DFT results

Rh4CuCoTi6 (I4/mmm) was studied in BEEF-vdW, where its E$_f$ equals -0.55 eV/atom.
Hf$_3$SSe$_5$ (P3m1) was studied in DFT-LDA (remark: doubtful: it includes the strain energy of another functional's geometry), where its E$_f$ equals -1.37 eV/atom.
Within HSE, Y3CoNi2 (P4/mmm) is found to have an E$_f$ of -0.41 eV/atom.
Ba$_3$Sr (I4/mmm) was studied in r2SCAN+SOC, where its E$_f$ equals 0.03 eV/atom.
Within WC, L12 Pt$_3$Sn is found to have an E$_f$ of -0.37 eV/atom. Experimentally, Pt3Sn (Pm-3m) has a formation enthalpy of -200.8 kJ/mol (298 K, direct calorimetry).
Pb5Au2O8 (I4/mmm) was studied in WC, where its E$_f$ equals -0.79 eV/atom.
Ta$_2$Hf$_5$ (I4/mmm) was studied in LAK (remark: doubtful: it includes the strain energy of another functional's geometry), where its E$_f$ equals 0.15 eV/atom.
Within optPBE-vdW, Ta$_2$Zr$_2$GeSi (P4mm) is found to have an E$_f$ of -0.23 eV/atom.
Within MACE-MPA-0 (machine-learned potential), barium yttrium oxide (Cmcm) is found to have an E$_f$ of -3.37 eV/atom.
Within GGA-PBEsol, Cs$_3$RbAu$_2$Bi$_2$ (Pm) is found to have an E$_f$ of -0.41 eV/atom.
Within GGA-PBEsol, discandium carbide (Fd-3m) is found to have an E$_f$ of -0.50 eV/atom.
Within DFT-LDA, Ba3Ti2O6 (I4/mmm) (remark: doubtful: it includes the strain energy of another functional's geometry) is found to have an E$_f$ of -3.26 eV/atom.
Ba$_2$MgO$_3$ (Immm) was studied in r²SCAN, where its E$_f$ equals -2.58 eV/atom.
Within r2SCAN+D3(BJ), YRhAgZn (F-43m) is found to have an E$_f$ of -0.39 eV/atom.
K4AuCl3 (Pm-3m) was studied in r²SCAN, where its E$_f$ equals -1.72 eV/atom.
Ag2SnSb (R-3m) was studied in r²SCAN (remark: doubtful: it relaxed to a cell whose proportions differ from the given one's by over 8%), where its E$_f$ equals 0.21 eV/atom.
Within GGA-PBEsol, Pt$_2$CuAs (Fm-3m) is found to have an E$_f$ of -0.07 eV/atom.
Within HSE, Sn3S2Se (P4/mmm) (remark: doubtful: it includes the strain energy of another functional's geometry) is found to have an E$_f$ of -0.34 eV/atom.
Within GGA-PBEsol, Cs2FBr (R-3m) is found to have an E$_f$ of -2.25 eV/atom.
Cd4TaNbN6 (C2) was studied in DFT-LDA, where its E$_f$ equals -0.38 eV/atom.
Within rVV10, LaSeCl (Pmmn) is found to have an E$_f$ of -2.26 eV/atom.
Cd$_6$BeS$_7$ (R3m) was studied in r²SCAN, where its E$_f$ equals -0.81 eV/atom.
Within r2SCAN+rVV10+SOC, CdPb$_3$S$_3$Se (R3m) is found to have an E$_f$ of -0.63 eV/atom.
Within RPA@r2SCAN, Ta$_3$Cr (Immm) is found to have an E$_f$ of 0.04 eV/atom.